DFT results

rhombohedral lithium niobium bismuth oxide Li$_{2}$NbBiO$_{6}$ in R$\bar{3}$, No. 148 | HSE06@PBE | calculated band gap: 2.99 eV
cubic barium manganese molybdenum oxide Ba$_{2}$MnMoO$_{6}$ in Fm$\bar{3}$m, No. 225 | PBEsol | lattice constant a: 8.023 Å; vs measured: a = 8.182 Å (rock-salt-ordered double perovskite)
tetragonal Li$_{3}$AgCl$_{3}$Br in I4mm, No. 107, (100) facet, 5.2 Å film | HSE03 | calculated smallest direct gap: 4.844 eV
rhombohedral Sn$_{2}$S$_{3}$Te in R$\bar{3}$m, No. 166 | PBEsol | lattice constant a: 7.725 Å | lattice constant c: 17.76 Å
rock-salt ScN in Fm-3m, (001) surface, 6.8 Å film | PBE | electron affinity: 3.32 eV
tetragonal FeCoNi intermetallic in I4mm, No. 107 | EAM (force field) | shear modulus (Hill average): 56.18 GPa | Young's modulus (Hill average): 150.4 GPa | elastic constant C11: 264.6 GPa | elastic constant C12: 60.43 GPa | elastic constant C13: 143.2 GPa | elastic constant C33: 173.8 GPa; vs measured: FeCoNi (alloy, Fm-3m): Young's modulus = 174 GPa (isotropic average from single-crystal sound velocities); FeCoNi (Fm-3m): shear modulus = 60 GPa (polycrystal)
Sc5AlN6 in C2/m, (100) surface, 6.7 Å film | PW91 | calculated band gap: 0.47 eV
W$_{2}$MoTe$_{3}$Se$_{3}$, nanosheet | PBE (remark: doubtful) | ionization energy: 4.97 eV
trigonal magnesium cadmium zinc oxide Mg$_{2}$CdZn$_{3}$O$_{6}$ in P31m, No. 157 | PBEsol | bulk modulus: 128 GPa
AlCl3 in C2/m, #12 | LDA | calculated band gap: 4.89 eV
rhombohedral tungsten molybdenum boride WMoB$_{4}$ in R3m, No. 160 | PBEsol | density of states within about 0.2 eV of the Fermi level: 0.304 states/eV per atom
L12 Pt$_{3}$Fe in Pm$\bar{3}$m, No. 221, Ru$_{\mathrm{Fe}}$ defect, 25% Ru | PBEsol (remark: not the ground state; doubtful) | density of states within about 0.4 eV of the Fermi level: 1.076 states/eV per atom | spin polarisation near the Fermi level: -18.52 % | net spin moment of the cell: 10.22 μB | largest spin moment on one atom: 3.252 μB